DFT results

hybrid DFT (HSE06) gives a Ru-for-Ca substitution in scheelite-type CaWO<sub>4</sub> (1 of 8 replaced) a computed widest gap near the Fermi level of 2.722 eV, a computed gap between filled and empty levels of 2.722 eV, a net spin moment of the cell of 4 μB and a largest spin moment on one atom of 3.285 μB.

DFT-PBEsol predicts that a Ta-for-Zn substitution in ZnTe (1 of 16 replaced) (remark: doubtful: the cell isn't fully relaxed) has a substitution energy of 3.71 eV.

MVS gives hexagonal Al<sub>2</sub>PAs (space group P-6m2, No. 187) a density of states within about 0.2 eV of the Fermi level of 0.171 states/eV per atom and a mean Fermi velocity of 4.675 10⁵ m/s.

DFT (r2SCAN) gives In6N5As (space group P31m) a lattice constant a of 6.348 Å and a lattice constant c of 5.932 Å.

PET-MAD-S 1.6 (machine-learned potential) gives a Na-for-K substitution in cubic K<sub>2</sub>LiAlH<sub>6</sub> (space group Fm-3m, No. 225) (1 of 8 replaced) a substitution energy of 0.40 eV.

DFT (LDA) gives a F-for-O substitution (site 3 of 7) in triclinic K<sub>2</sub>Mo<sub>2</sub>O<sub>7</sub> (space group P-1, No. 2) (1 of 28 replaced) a net spin moment of the cell of 1 μB and a largest spin moment on one atom of 0.871 μB.

DFT (r2SCAN) predicts that the (010) surface of Pd3CuGa2 (space group Ibam) (19.7 Å film) has a mean distance to the nearest neighbour of 2.492 Å, a distance between the film's outermost nuclei of 17.32 Å and a shortest distance between two atoms of 2.462 Å.

hybrid DFT (HSE06) gives a (10-10)-oriented trigonal SrMgPt<sub>2</sub>Si<sub>2</sub> surface (space group P-3m1, No. 164) (11.0 Å thick layer) (remark: doubtful: it includes the strain energy of another functional's geometry) a surface energy of 1.49 J/m².

DFT-PBEsol predicts that a (1 0 0)-oriented orthorhombic YTaO<sub>4</sub> surface (space group Pmn2<sub>1</sub>, No. 31) (5.3 Å thick layer) has a computed band gap of 3.18 eV. Experimentally, YTaO4 (P2/c) has an optical gap of 5.1 eV (at an unstated temperature, from absorption and luminescence, on a powder).

WC gives a (1 0 0)-oriented tetragonal Na<sub>5</sub>HCl<sub>4</sub> surface (space group I4/mmm, No. 139) (7.8 Å thick layer) an ionization potential of 4.97 eV.

DFT (r2SCAN) predicts that Ru substituting for Fe (site 1 of 4) in Mn3Fe4 (space group R3m) (25% Ru) (remark: not the ground state; doubtful) has a lattice constant a of 2.676 Å, a lattice constant c of 44.64 Å, a mean distance from the doped site to its 12 nearest neighbours of 2.649 Å and a change in volume per atom of 3.084 %.

DFT (r2SCAN) gives a neutral Zn vacancy (site 4 of 5) in Y2NiZn7 (space group P-4m2) (30-atom cell, from the pure elements) a defect formation energy of 0.90 eV.

DFT (r2SCAN) predicts that a neutral N vacancy defect (next to 3 Mo and 3 Ti) in trigonal HfTi<sub>2</sub>MoN<sub>4</sub> (space group P-3m1, No. 164) (periodic cell with 32 atoms) has a density of states within about 0.4 eV of the Fermi level of 0.517 states/eV per atom.

hybrid DFT (HSE06) predicts that a (0001)-oriented rhombohedral TiMo<sub>4</sub> surface (space group R-3m, No. 166) (9.1 Å thick layer) has a computed band gap of 0.00 eV.

BLYP predicts that orthorhombic Zn<sub>3</sub>S<sub>2</sub>Se (space group Cmc2<sub>1</sub>, No. 36) has a computed widest gap near the Fermi level of 1.856 eV and a computed gap between filled and empty levels of 1.856 eV.

PET-OMat-S (machine-learned potential) predicts that neutral Sn on the Mn site in tetragonal MnCo<sub>2</sub>Sn (space group P4/mmm, No. 123) (32-atom simulation cell, with respect to the elemental phases) has a defect formation energy of 0.52 eV.

MEAM (force field) predicts that Pd7Cu5 (space group C2/m) (remark: without LO-TO splitting) has a top optical phonon of 215 cm⁻¹.

hybrid DFT (HSE06) predicts that tetragonal Ag<sub>4</sub>Cu (space group P4/nmm, No. 129) (remark: doubtful: it includes the strain energy of another functional's geometry) has an energy of formation of 0.05 eV per atom.

DFT (r2SCAN) predicts that a Cd-for-Li substitution in orthorhombic LiMnO<sub>2</sub> (space group Fddd, No. 70) (1 of 8 replaced) (remark: doubtful) has a computed widest gap near the Fermi level of 0.446 eV.

DFT-PBEsol predicts that a (1 0 0)-oriented tetragonal Nb<sub>7</sub>Mo surface (space group I4/mmm, No. 139) (6.9 Å thick layer) has a work function of 4.68 eV.

DFT-PBEsol gives a Pb-for-Sn substitution in cubic LaAg<sub>4</sub>Sn (space group F-43m, No. 216) (25% Pb substitution) a density of states within about 0.4 eV of the Fermi level of 0.467 states/eV per atom.

DFT-PBEsol gives La6SeSO6 (space group R3) (remark: doubtful: the gap is so narrow that the bands may be crossed or inverted) a computed band gap of 0.09 eV.

DFT-PBEsol predicts that tetragonal BaRhSbF (space group P4/nmm, No. 129) has a volume of 22.1 Å³ per atom.

DFT (LDA) gives a neutral S vacancy defect in chalcopyrite-type AgFeS<sub>2</sub> (40-atom simulation cell, with respect to the elemental phases) (remark: doubtful: it includes the strain energy of another functional's geometry) a defect formation energy of 3.67 eV.